With hybrid DFT (HSE06), we obtain for a 2D form of Hf2SnS3Se3 a theoretical smallest valence-to-conduction band gap at the same k-point of 1.941 eV.
Calculations on a 2D form of NaBiCl4 (strained +4% along both in-plane axes) with HSE06@PBE yield a theoretical smallest valence-to-conduction band gap at the same k-point of 3.842 eV.
With DFT-PBE, we obtain for Cs2RbF3 in I4/mmm, no. 139 a theoretical smallest valence-to-conduction band gap at the same k-point of 5.395 eV.
With WC+SOC, we obtain for rock-salt NaF in Fm-3m a theoretical smallest valence-to-conduction band gap at the same k-point of 6.052 eV. When it is measured, the band gap is 11.5 eV (approximate).
Calculations on wurtzite AlN with GLLB-SC yield a theoretical smallest valence-to-conduction band gap at the same k-point of 6.286 eV. In experiments on it, the band gap is 6.2 eV (wurtzite, 300 K, direct).
With PBE0@PBE, we obtain for Y3GaN4 in P3m1 (at 8 GPa) a theoretical smallest valence-to-conduction band gap at the same k-point of 2.333 eV.
With HSE06@PBE, we obtain for monoclinic LiBO2 ((001)-plane biaxial strain: -1%) a theoretical smallest valence-to-conduction band gap at the same k-point of 7.426 eV. Measurements on unstrained LiBO2 (P21/c) find an optical gap of 7.56 eV (vacuum-UV transmission cutoff).
Calculations on Sc3InAl2N6 in Cm (+1.5% biaxial strain in the (001) plane, other dimensions held) with r2SCAN+D3(BJ) yield a theoretical smallest valence-to-conduction band gap at the same k-point of 1.622 eV.
With DFT-PBE, we obtain for YScAlN3 in C2/m, no. 12 (under 3 GPa) a theoretical smallest valence-to-conduction band gap at the same k-point of 1.126 eV.
With SCAN, we obtain for MgZrTiO5 in Amm2, no. 38 (shear strain of +1.5% between the [100] and [010] directions) a theoretical smallest valence-to-conduction band gap at the same k-point of 3.556 eV.
Calculations on W3MoS2Se6 in P3m1, no. 156 (ε = -3% along [1-100], all other strain components zero) with rev-vdW-DF2 yield a theoretical smallest valence-to-conduction band gap at the same k-point of 1.061 eV.
With BLYP, we obtain for Cd2SeTe in P3m1 (remark: doubtful: the gap is so narrow that the bands may be crossed or inverted) a theoretical smallest valence-to-conduction band gap at the same k-point of 0.029 eV.